First-principles data

crystal, space group, case, lab value, theory, remark, result
beta-beryllium oxide, -, "+1% biaxial strain in the (001) plane, other dimensions held", -, PBEsol, -, average nearest-neighbor distance 1.626 Å; smallest first-neighbour distance of beryllium 1.626 Å; maximum distance from Be to its first-shell neighbors 1.685 Å
Ba2PbWO6, C2/m, -, -, HSE06, doubtful, hole effective mass (harmonic mean over directions) 0.429 m0
MoGaO4, Cmmm, -, -, MACE-MPA-0 (machine-learned potential), doubtful: it relaxed to a cell whose proportions differ from the given one's by over 8%, mean atomic volume 11.1 Å3/atom
Sb2As2Se3Te3, R3m, -, -, MACE-MPA-0+D3(BJ) (machine-learned potential), -, B_0 33 GPa
HfZrTi2Pd4Cu4Al4, I-42m, -, -, r2SCAN, -, average DOS within approximately ±0.4 eV of the Fermi level 0.423 states/eV per atom
TiZrO4, C2/m, +3% uniaxial strain along [001], "unstrained TiZrO4 (alloy, Pbcn): band gap 3.65 eV (diffuse reflectance at room temperature)", HSE06, -, calculated band-gap energy 4.70 eV
CoIn2, Fddd, at 5 GPa, -, r2SCAN+rVV10, -, average DOS within approximately ±0.4 eV of the Fermi level 0.828 states/eV per atom
Mg2Hg5Se2Te5, R3m, -, -, PET-OMat-S (machine-learned potential), -, frequency of the lowest Γ-point optical mode (negative values denote imaginary frequencies) 15.39 cm^-1
In2Al6Sb5As3, P3m1, -, -, PET-OMAD-S (machine-learned potential), -, ΔE_f -0.16 eV/atom
fcc argon, Fm-3m, -, band gap 14.2 eV (fcc), rVV10, -, calculated E_g (direct) 8.318 eV
PdS6Br2, P-1, +0.5% uniaxial strain along [001], -, rev-vdW-DF2, -, hole effective mass (harmonic mean over directions) 1.245 m0; strain energy per atom 0.022 meV/atom; σ_uniaxial (tensile > 0) 0.079 GPa
KYS2, R-3m, -, "KYS2 (R-3m): band gap 4.01 eV (doped, band edge in photoluminescence excitation)", HSE06, -, calculated band-gap energy 3.33 eV
Ba2La2O5, P21/c, +0.75% biaxial strain in the (001) plane, -, r2SCAN, -, unit cell dimension a 7.345 Å; lattice parameter b 7.210 Å; lattice constant c 7.056 Å; mass density 6.383 g/cm3; average nearest-neighbor distance 2.418 Å; smallest first-neighbour distance of lanthanum 2.261 Å
Sn2GeSe6, -, "sheet, +1% biaxial strain in its plane", -, PBEsol+D3(BJ), -, CBM depth below vacuum 5.45 eV
TaW7, P4/mmm, +2% biaxial strain in the (100) plane, -, PBEsol, -, mean atomic volume 16.3 Å3/atom
yttrium tantalate (YTaO4), Cmc21, -, YTaO4 (C2/c): band gap 5.0 eV (transmittance), LDA, -, calculated E_g (direct) 3.727 eV
Ga8As7Sb, R3, on the lattice of In8As7Sb, -, HSE06, "doubtful: the k-points may have missed a band edge, or a crossing of bands", calculated E_g (direct) 0.296 eV
C20H28F2O4, P21/c, -, -, PBEsol+D3(BJ), doubtful: it includes the strain energy of another functional's geometry, ΔE_f -0.32 eV/atom
Au2Ag6Bi, Immm, at 6 GPa, -, PBEsol, "doubtful: the k-mesh, or the interpolation on it, may be too coarse", average DOS within approximately ±0.2 eV of the Fermi level 0.238 states/eV per atom
Al2B3As3Sb2, Imm2, +3% uniaxial strain along [010], -, r2SCAN, -, mean atomic volume 19.5 Å3/atom
Pd2Sn3, P63/mmc, -, -, SevenNet-l3i5 (machine-learned potential), -, mean atomic volume 22.2 Å3/atom
C16H6Cl2N4, P21/c, at 2 GPa, -, r2SCAN+D3(BJ), -, frequency of the lowest Γ-point optical mode (negative values denote imaginary frequencies) 23.97 cm^-1
lutetium(III) telluride (Lu2Te3), R-3m, -, -, PBE0, -, calculated E_g (direct) 2.915 eV; optical transition energy (median) 5.440 eV
BaAg2As2, I4/mmm, -, "volume 23.02 Å³/atom (295 K, diffraction)", SevenNet-0 (machine-learned potential), -, mean atomic volume 24.0 Å3/atom